{"compound": "Mg3Y3CuSi2", "space_group": "P-62m", "system": "neutral Mg-on-Si antisite, 27-atom cell, from the pure elements", "method": "r2SCAN+SOC", "remark": "doubtful: it includes the strain energy of another functional's geometry", "defect formation energy [eV]": 2.65}
{"compound": "Hf2MoTi2S5Se5", "space_group": "Cm, No. 8", "method": "DFT-r2SCAN", "remark": "doubtful: it includes the strain energy of another functional's geometry", "formation energy [eV per atom]": -1.33}
{"compound": "Ti2Ge", "system": "thin film exposing the (10-10) face, t ≈ 12 Å, outermost Ti atoms replaced with Ni", "method": "DFT-PBEsol", "electronic density of states near the Fermi level (within about 0.2 eV) [states/eV per atom]": 1.010}
{"compound": "NbPd2", "space_group": "I4/mmm, No. 139", "system": "(100)-oriented surface, film thickness 6.7 Å", "method": "DFT-r2SCAN", "electronic density of states near the Fermi level (within about 0.2 eV) [states/eV per atom]": 1.159}
{"compound": "V4MoSn", "space_group": "Amm2, No. 38", "method": "DFT-r2SCAN", "avg. distance from V to its 8 NNs [angstrom]": 2.675}
{"compound": "LiCaCoH6", "space_group": "F-43m, No. 216", "method": "MACE-MPA-0+D3(BJ) (machine-learned potential)", "formation energy [eV per atom]": -0.54}
{"compound": "Zr3Co2PdAl3", "space_group": "P31m, No. 157", "system": "neutral Pd-on-Zr antisite (Pd_Zr), relative to the pure elements, supercell of 27 atoms", "method": "DFT-HSE06", "remark": "doubtful: it includes the strain energy of another functional's geometry", "defect formation energy [eV]": 1.27}
{"compound": "LaPd2Ga", "space_group": "P63/mmc, No. 194", "method": "DFT-r2SCAN", "lattice parameter a [angstrom]": 4.435, "unit-cell parameter c [angstrom]": 9.672, "calculated density [g/cm³]": 8.494, "avg. NN distance r_NN [angstrom]": 2.745, "min. internuclear distance [angstrom]": 2.640}
{"compound": "HfSeTe", "space_group": "F-43m", "system": "(001) surface, 10.9 Å film", "method": "DFT-PBEsol", "E_vac − E_F [eV]": 5.10}
{"compound": "Sc2BiO", "space_group": "P4/nmm, No. 129", "system": "(001)-oriented surface, film thickness 8.3 Å", "method": "mBEEF", "remark": "doubtful: it includes the strain energy of another functional's geometry", "surface formation energy [J/m^2]": 0.54}
{"compound": "Sr6AsP2At3", "space_group": "C2/m", "method": "PET-MAD-S 1.6 (machine-learned potential)", "Voigt–Reuss–Hill shear modulus [GPa]": 14.49, "E_Hill [GPa]": 36.62, "largest normal-mode wavenumber at the simulation cell's Brillouin-zone center [cm-1]": 235.8, "alloy formation enthalpy from the R-3m parent compounds Sr2PAt and Sr2AsAt [meV per atom]": 0.448, "Poisson's ratio ν_H in the Hill approximation": 0.264, "longitudinal acoustic velocity (polycrystalline average) [km/s]": 3.065}
{"compound": "FrPbF3", "space_group": "R3c, No. 161", "system": "In dopant on a Pb site (In_Pb), 1/6 substitution", "method": "DFT-HSE06", "lattice parameter a [angstrom]": 6.860, "unit-cell parameter c [angstrom]": 16.72, "average of the 6 shortest interatomic distances from the doping site [angstrom]": 2.307, "relative change in volume per atom [%]": -2.021}
{"compound": "TiVMoCo", "space_group": "F-43m, No. 216", "system": "(110)-oriented surface, film thickness 8.4 Å", "method": "DFT (LDA)", "E_vac − E_F [eV]": 4.88}
{"compound": "Co3PtAl4", "space_group": "Im-3m, No. 229", "method": "PET-OMat-S (machine-learned potential)", "formation energy [eV per atom]": -0.65}
{"compound": "Sc2NO", "space_group": "C2/c, No. 15", "method": "WC", "electronic density of states near the Fermi level (within about 0.4 eV) [states/eV per atom]": 0.262}
{"compound": "Mg2ScPd", "space_group": "Cmcm", "method": "MS-PBEl", "electronic density of states near the Fermi level (within about 0.4 eV) [states/eV per atom]": 0.622}
{"compound": "Cd4OF6", "space_group": "P42/nmc, No. 137", "system": "S dopant on a F site (S_F) (site 1 of 2), 1/24 substitution", "method": "DFT-r2SCAN", "net spin magnetization integrated over the cell [μ_B]": 1, "max. atomic spin moment m_s [μ_B]": 0.535}
{"compound": "Ag3Ga2", "space_group": "R-3, No. 148", "system": "(0001)-oriented surface, film thickness 10.7 Å", "method": "DFT-r2SCAN", "surface formation energy [J/m^2]": 0.59}
{"compound": "CdZnSSe", "space_group": "Pm, No. 6", "system": "neutral Se-on-S antisite (Se_S) (site 2 of 4), 32-atom supercell", "method": "DFT-r2SCAN", "calculated largest E_g near the Fermi energy [eV]": 1.346, "calculated energy of the lowest unoccupied state relative to the highest occupied state [eV]": 1.346, "measured": "Cd0.5Zn0.5S0.5Se0.5 (wurtzite, P63mc): band gap 2.45 eV (film, 300 K, optical transmission)"}
{"compound": "Pt2Al3", "space_group": "P-3m1, No. 164", "system": "Li dopant on a Pt site (Li_Pt), 1/12 substitution", "method": "DFT-HSE06", "remark": "doubtful: it includes the strain energy of another functional's geometry", "substitution energy E_sub [eV]": 2.62}
{"compound": "ScAlO3 perovskite", "space_group": "Pnma", "system": "Cd substituting for Sc, 1 in 8", "method": "r2SCAN+rVV10", "net spin magnetization integrated over the cell [μ_B]": 1, "max. atomic spin moment m_s [μ_B]": 0.165}
{"compound": "MgRhPtAl", "space_group": "F-43m, No. 216", "system": "Cu dopant on a Rh site (Cu_Rh), 1/8 substitution", "method": "DFT-r2SCAN", "electronic density of states near the Fermi level (within about 0.4 eV) [states/eV per atom]": 0.372}
{"compound": "Hf6Zr2CN7", "space_group": "Pmmm", "system": "P substituting for N (site 5 of 5), 1 in 14", "method": "DFT-PBEsol", "electronic density of states near the Fermi level (within about 0.4 eV) [states/eV per atom]": 0.286}
{"compound": "TiNbMoCo", "space_group": "Imm2, No. 44", "system": "(010)-oriented surface, film thickness 8.5 Å", "method": "SCAN+rVV10", "remark": "doubtful: it includes the strain energy of another functional's geometry", "surface formation energy [J/m^2]": 2.55}